Calculated properties

NH4AlGeO4 (Pna21)
functional: DFT (r2SCAN)
magnetic moment: 0.00 μ_B/atom

GdCuO2 (R-3m, no. 166)
functional: hybrid DFT (HSE06)
largest local moment: 6.88 Bohr magnetons
saturation magnetization: 0.00 T
energy advantage of parallel spin alignment over the best alternative arrangement: -3 meV per magnetic atom

BeGeN2 (Pmc21, no. 26)
functional: DFT (r2SCAN)
κL along the highest-κ direction at 300 K (r2SCAN, BTE): 116.08 W m-1 K-1

platinum diselenide (R-3m, no. 166)
functional: r2SCAN+D4
magnetic moment: 0.00 μ_B/atom

MnFeNi6 (Fm-3m, no. 225)
functional: DFT (r2SCAN)
E_f: -0.18 eV/atom

dysprosium(III) selenide (Pnma, no. 62)
functional: DFT (r2SCAN)
remark: 4f levels left out
calculated EP at the smallest direct gap: 0.00 eV

Cs4ZnBeSn2Te8 (Cc, no. 9)
functional: DFT (r2SCAN)
calculated VBM–CBM gap: 0.75 eV

TlPdTe (Pnma, no. 62)
functional: DFT (r2SCAN)
modulus of elasticity in shear: 13 GPa
Young's modulus: 36 GPa

V2Ir2Ge7Si2 (Imm2), (010) surface
functional: DFT (r2SCAN)
workfunction: 4.56 eV

InMoTe2Br (Pca21)
functional: an independent-particle absorption spectrum (r2SCAN+rVV10, shifted to HSE06's gap)
calculated energy of the absorption threshold above the fundamental gap: 0.00 eV
birefringence at a wavelength of 589 nm: 0.869
index of refraction n for 589 nm light: 4.60

B8 magnesium telluride
functional: DFT (r2SCAN)
E_f: -1.00 eV/atom
measured: MgTe (wurtzite, P63mc): formation enthalpy -209.3 kJ/mol (298 K)

W4Re3CN2 (P3m1)
functional: DFT (r2SCAN)
magnetic moment: 0.00 μ_B/atom

Cs2NaGaOS2 (P21/c, no. 14), temperature: 300
functional: Boltzmann equation in PET-MAD, on a structure that the potential relaxed and DFT didn't
coherence fraction κC/κL at 300 K (MLIP, BTE): 38.91 %
4-phonon scattering normalised by total scattering for heat-transporting modes at 300 K (phonon Boltzmann equation, MLFF): 10.5 %
Λ50 at 300 K (phonon BTE, MLIP): 7.6 nm
a-axis lattice thermal conductivity at 300 K (BTE, machine-learned potential): 0.31 W m-1 K-1
κL along b at 300 K (BTE, MLIP): 0.47 W m-1 K-1
phonon thermal conductivity along the c axis at 300 K from the BTE with an ML potential: 0.55 W m-1 K-1

Y2AgBiAl2Ti2O12 (P1, no. 1)
functional: at 0 K, r2SCAN
largest linear electro-optic coefficient at constant strain: 16.31 pm/V
max. n³r^S: 204.7 pm/V
largest clamped electro-optic figure of merit n³r/ε with ε along the field: 5.31 pm/V

boron phosphide (P63mc, no. 186), temperature: 300
functional: r2SCAN+rVV10
lattice contribution to the c-axis thermal conductivity at 300 K from Boltzmann transport theory at the r2SCAN level: 310.52 W m-1 K-1
measured: BP (cubic, F-43m): thermal conductivity 500 W/(m K) (298 K)

SrCN2 (I4/mcm)
functional: r2SCANh
remark: without LO-TO splitting
highest Γ-point phonon frequency: 2043 cm-1

TaOBr3 (P21/m)
functional: DD-RSH-CAM with spin-orbit coupling
calculated Eg^dir − Eg (DD-RSH-CAM): 0.00 eV

iron trialuminide (P42/mnm, no. 136)
functional: DFT (r2SCAN)
modulus of elasticity in shear: 82 GPa
Young's modulus: 201 GPa
measured: FeAl3 (C2/m): Young's modulus 136 GPa

WFeSn (F-43m, no. 216), temperature: 300
functional: Boltzmann equation in r2SCAN
mean phonon thermal conductivity at 300 K calculated with the r2SCAN functional: 21.04 W m-1 K-1
lattice thermal conductivity along the least conductive direction at 300 K (BTE, r2SCAN): 21.04 W m-1 K-1
ratio of maximum to minimum directional lattice thermal conductivity at 300 K from the Boltzmann transport equation with the r2SCAN functional: 1.00
mean relative phonon linewidth at 300 K (BTE, r2SCAN): 0.65 %
fraction of the phonon thermal conductivity carried by interband tunneling at 300 K (r2SCAN BTE): 0.50 %

K2PrSbS4 (P-1, no. 2)
functional: hybrid DFT (HSE06)
remark: 4f levels left out
calculated VBM–CBM gap: 2.04 eV

niggliite (PtSn)
functional: DFT (r2SCAN)
average volume per atom: 20.3 Å³ per atom
measured: volume 19.78 Å³/atom (diffraction)

sulvanite-type Cu3TaSe4 (P-43m), (100) surface
functional: r2SCAN+rVV10
valence band maximum below the vacuum level: 4.71 eV

Au3NbTe4 (P2/m, no. 10)
functional: r2SCAN+rVV10
E_f: -0.06 eV/atom

VB (I41/amd), (116) surface
functional: DFT (r2SCAN)
workfunction: 3.77 eV

BaOs2Si2 (Fddd, no. 70)
functional: DFT (r2SCAN)
average volume per atom: 20.5 Å³ per atom

half-Heusler TaIrGe, gap: own, wavelength: 365, period: 100, width: 30, height: 150
functional: r2SCAN, with independent particles
Re(ñ) of the film at 365 nm: 4.42
film extinction coefficient at 365 nm: 3.20

Ta5B12 (R-3m, no. 166)
functional: DFT (r2SCAN)
mass per unit volume: 10.77 g/cm³
E_coh: 7.42 eV/atom
DOS(EF): 0.121 per eV per atom

V13O16 (I-43m)
functional: DFT (r2SCAN)
magnetic moment: 0.00 μ_B/atom

cesium metagermanate (C2/m, no. 12)
functional: r2SCAN, from the elastic constants
longitudinal sound velocity vl (polycrystalline average): 2.98 km s⁻¹
polycrystalline shear wave velocity vs: 1.35 km s⁻¹
Debye temperature θD calculated from elastic constants: 155 K

BiSb3I2 (C2/m, no. 12)
functional: r2SCAN+rVV10
average volume per atom: 36.6 Å³ per atom

CsTl3Sn4S6 (P-1, no. 2)
functional: r2SCAN+rVV10
magnetic moment: 0.00 μ_B/atom

CaAg2Sc2V2SiO12 (I41/acd, no. 142)
functional: DFT (r2SCAN)
mass per unit volume: 4.50 g/cm³
formation energy with respect to competing phases: 22 meV/atom
E_coh: 5.93 eV/atom